Computed values

With r²SCAN, we obtain for CaLu4ON4 [P4/nmm] a formation energy from the elements of -2.3 eV atom⁻¹.
Calculations on potassium hexachlororhenate(IV) [#128] with r2SCAN+rVV10 yield a ρ of 3.44 g cm⁻³, an energy relative to the most stable decomposition products of -103 meV atom⁻¹ and a cohesion energy of 3.60 eV atom⁻¹. Experiment gives K2ReCl6 (Fm-3m) a density of 3.34 g/cm³ (298 K).
Calculations on ordered Na<sub>1.5</sub>Li<sub>0.5</sub>MnO<sub>3</sub> [#12] with r2SCAN+U yield a ρ of 4.01 g cm⁻³ and an energy relative to the most stable decomposition products of -23 meV atom⁻¹.
With r²SCAN, we obtain for Ag<sub>3</sub>Y [#139] a volume of 20 Å³ per atom.
With HSEsol, we obtain for WICl<sub>3</sub> [#12] a formation energy from the elements of -0.7 eV atom⁻¹.
Calculations on manganese(II) tungstate [#109] with r2SCAN+U yield a ρ of 7.17 g cm⁻³ and an energy relative to the most stable decomposition products of 95 meV atom⁻¹. Experiment gives MnWO4 (huebnerite, P2/c) a density of 7.2 g/cm³ (mineral, from specific gravity).
Calculations on stannous thiocyanate [#2] with r2SCAN+rVV10 yield a volume of 19 Å³ per atom. Experiment gives it a volume of 19.85 Å³/atom (diffraction).
With r2SCAN+U, we obtain for Mn<sub>2</sub>Na<sub>3</sub>O<sub>5</sub> [#12] a magnetization M of 0.0 μB per atom.
Calculations on Sn<sub>2</sub>AcRbO<sub>6</sub> [#123] with r2SCANh yield a computed band-gap energy of 2.8 eV.
With HSE06+D3, we obtain for LiMnP [P4/nmm] a volume of 16 Å³ per atom.
With r2SCAN+rVV10, we obtain for Rb2AgCl4 [P4/mmm] a magnetization M of 0.0 μB per atom.
With r2SCAN+U, we obtain for spinel-like lithium cobaltate a magnetization M of 0.0 μB per atom.